First-principles data

| compound | space group | case | theory | remark | result | measured |
|---|---|---|---|---|---|---|
| AlInMgO$_4$ | R3m | - | DFT-PBE | - | computed widest DOS gap near the Fermi level E$_F$ 2.478 eV; computed HOMO-LUMO gap 2.478 eV | - |
| scandium aluminate | R3c | Pb-on-Al substitution (Pb$_{Al}$), 25% Pb | DFT (LDA) | - | computed widest DOS gap near the Fermi level E$_F$ 2.371 eV; computed HOMO-LUMO gap 0.165 eV | - |
| titanium dioxide | P6$_2$22 | - | PBEsol+U | - | computed widest DOS gap near the Fermi level E$_F$ 3.728 eV; computed HOMO-LUMO gap 3.728 eV | TiO2 (anatase, I41/amd): band gap = 3.2 eV |
| Al$_2$As$_3$Ga | P3m1 | - | B3LYP | - | computed widest DOS gap near the Fermi level E$_F$ 2.347 eV; computed HOMO-LUMO gap 2.347 eV | - |
| wurtzite silicon carbide | - | neutral interstitial H atom (H$_{i}$), 48-atom cell | DFT-PBE | - | computed widest DOS gap near the Fermi level E$_F$ 1.956 eV; computed HOMO-LUMO gap 0.000 eV | undoped SiC (2H, P63mc): band gap = 3.2 eV |
| MoSTe | - | P-on-S substitution (P$_{S}$) in a sheet, 14.3% P | DFT-HSE06 | - | computed widest DOS gap near the Fermi level E$_F$ 0.826 eV; computed HOMO-LUMO gap 0.645 eV; net μ$_{spin}$ per cell 1 μ_B; maximum site-projected spin moment 0.194 μ_B | - |
| monoclinic zirconia | P2$_1$/c | Cl-on-O substitution (Cl$_{O}$) (4-fold site), 1 in 16 | HSE06@PBE | - | computed widest DOS gap near the Fermi level E$_F$ 4.547 eV; computed HOMO-LUMO gap 0.801 eV; net μ$_{spin}$ per cell 0.998 μ_B; maximum site-projected spin moment 0.195 μ_B | undoped ZrO2 (P21/c): band gap = 5.3 eV |
| Cu$_2$O$_2$Sr | I4$_1$/amd | N-on-O substitution (N$_{O}$), 25% N | PBEsol0 | doubtful | computed widest DOS gap near the Fermi level E$_F$ 1.447 eV | Cu2O2Sr (I41/amd): band gap = 3.2 eV (p-type) |
| β-potassium carbonate | - | B-on-C substitution (B$_{C}$), 25% B | HSEsol | - | computed widest DOS gap near the Fermi level E$_F$ 3.930 eV; computed HOMO-LUMO gap 1.408 eV; net μ$_{spin}$ per cell 1 μ_B; maximum site-projected spin moment 0.230 μ_B | - |
| K2SbNbO6 | Amm2 | - | PBE0 | - | computed widest DOS gap near the Fermi level E$_F$ 2.891 eV; computed HOMO-LUMO gap 2.891 eV | - |
| Ge$_2$N$_4$Si | Pm | Al-on-Ge substitution (Al$_{Ge}$) (site 2 of 4), 1 in 8 | HSEsol | - | computed widest DOS gap near the Fermi level E$_F$ 3.545 eV; computed HOMO-LUMO gap 0.000 eV | - |
| AlCoNa$_2$O$_4$ | C2/m | neutral Co monovacancy (V$_{Co}$), 32-atom cell | revPBE | - | computed widest DOS gap near the Fermi level E$_F$ 0.654 eV; computed HOMO-LUMO gap 0.000 eV | - |
| θ-alumina | C2/m | - | WC | - | computed widest DOS gap near the Fermi level E$_F$ 4.306 eV; computed HOMO-LUMO gap 4.306 eV | band gap = 7.4 eV (θ) |
| cadmium oxide | P4$_2$/mnm | Al-on-Cd substitution (Al$_{Cd}$), 1 in 16 | DFT-r2SCAN | - | computed widest DOS gap near the Fermi level E$_F$ 0.286 eV; computed HOMO-LUMO gap 0.000 eV | undoped CdO (rock-salt, Fm-3m): band gap = 0.8 eV (298 K, indirect) |
| BiSb3Te6 | - | Cl substituting for Te (site 2 of 6) in a sheet, 1 in 12 | RPBE | - | computed widest DOS gap near the Fermi level E$_F$ 0.657 eV; computed HOMO-LUMO gap 0.000 eV | - |
| BN | P-6m2 | neutral N interstitial, 36-atom cell | r2SCANh | - | computed widest DOS gap near the Fermi level E$_F$ 4.824 eV; computed HOMO-LUMO gap 0.000 eV; net μ$_{spin}$ per cell 1 μ_B; maximum site-projected spin moment 0.156 μ_B | undoped BN (P-6m2): optical gap = 6.04 eV (deep-UV cryogenic micro-photoluminescence of the exciton) |
| ordered ZnS$_{0.5}$Se$_{0.5}$ | R3m | - | HSE06@PBE | - | computed widest DOS gap near the Fermi level E$_F$ 2.371 eV; computed HOMO-LUMO gap 2.371 eV | - |
| ordered AlP$_{0.5}$Sb$_{0.5}$ | P-4m2 | Ge-on-Al substitution (Ge$_{Al}$), 1 in 16 | DFT-PBE | doubtful: the moment doesn't fit the electron count, so bands are partly filled on this k-mesh | computed widest DOS gap near the Fermi level E$_F$ 0.227 eV; computed HOMO-LUMO gap 0.000 eV | - |
| CdMgO$_6$Zn$_4$ | P3m1 | - | DFT (LDA) | - | computed widest DOS gap near the Fermi level E$_F$ 0.277 eV; computed HOMO-LUMO gap 0.277 eV | - |
| Al$_2$N$_5$Sc$_2$Y | C2/m | neutral interstitial H atom (H$_{i}$), 30-atom cell | DFT-r2SCAN | doubtful | computed widest DOS gap near the Fermi level E$_F$ 0.544 eV | - |
| MoSeTe$_3$W | P3m1 | Br-on-Se substitution (Br$_{Se}$), 1 in 4 | optB88-vdW | - | computed widest DOS gap near the Fermi level E$_F$ 0.447 eV; computed HOMO-LUMO gap 0.000 eV | - |
| ordered Hf$_{0.5}$Ti$_{0.5}$O$_2$ | Pmc2$_1$ | - | PBE0 | - | computed widest DOS gap near the Fermi level E$_F$ 5.123 eV; computed HOMO-LUMO gap 5.123 eV | Hf0.5Ti0.5O2 (orthorhombic, Pbcn): optical gap = 3.42 eV (film, as deposited, indirect allowed transition, XPS Hf:Ti 0.48:0.52, optical absorption) |
| aluminum carbide | C2/m | Pb-on-Al substitution (Pb$_{Al}$) (site 1 of 2), under +1.2% of biaxial strain in the (11-20) plane, 1 in 16 | DFT-r2SCAN | - | computed widest DOS gap near the Fermi level E$_F$ 1.267 eV; computed HOMO-LUMO gap 0.000 eV | undoped Al4C3 (R-3m): band gap = 3.0 eV (approximate value) |
| ordered Ge$_{0.4}$Si$_{0.6}$ | Cm | - | GFN1-xTB (tight binding) | - | computed widest DOS gap near the Fermi level E$_F$ 0.414 eV; computed HOMO-LUMO gap 0.414 eV | - |
| AlIn3P4 | P-43m | - | DFT-PBE | - | computed widest DOS gap near the Fermi level E$_F$ 1.085 eV; computed HOMO-LUMO gap 1.085 eV | AlIn3P4 (alloy, P63mc): band gap = 2.05 eV (nanostructure, 300 K, cathodoluminescence) |
| MoSSe$_3$W | P3m1 | - | GFN1-xTB (tight binding) | - | computed widest DOS gap near the Fermi level E$_F$ 0.852 eV; computed HOMO-LUMO gap 0.852 eV | - |
| CdCl2 | - | sheet | DFT-HSE06 | - | computed widest DOS gap near the Fermi level E$_F$ 5.173 eV; computed HOMO-LUMO gap 5.173 eV | - |
| Zn4SSe2Te | P3m1 | neutral Se interstitial, 32-atom cell | HSE06@PBE | - | computed widest DOS gap near the Fermi level E$_F$ 1.327 eV; computed HOMO-LUMO gap 1.327 eV | - |
| silica | I4$_1$/amd | N-on-O substitution (N$_{O}$), 25% N | rSCAN | - | computed widest DOS gap near the Fermi level E$_F$ 3.419 eV; computed HOMO-LUMO gap 1.454 eV | undoped SiO2 (amorphous, fused silica): band gap = 9.0 eV (298 K) |
| Se$_6$Sn$_2$Ti | - | Al-on-Sn substitution (Al$_{Sn}$) in a sheet, 1 in 6 | DFT-r2SCAN | - | computed widest DOS gap near the Fermi level E$_F$ 0.321 eV; computed HOMO-LUMO gap 0.000 eV | - |
| ScInAl2N4 | P2/m | neutral In-on-Al antisite (site 1 of 2), 32-atom cell | DFT-PBE | - | computed widest DOS gap near the Fermi level E$_F$ 2.009 eV; computed HOMO-LUMO gap 2.009 eV | - |
| Th2N2BrCl | P21/m | S substituting for Br, 1 in 4 | HSEsol | - | computed widest DOS gap near the Fermi level E$_F$ 2.716 eV; computed HOMO-LUMO gap 0.379 eV; net μ$_{spin}$ per cell 1 μ_B; maximum site-projected spin moment 0.550 μ_B | - |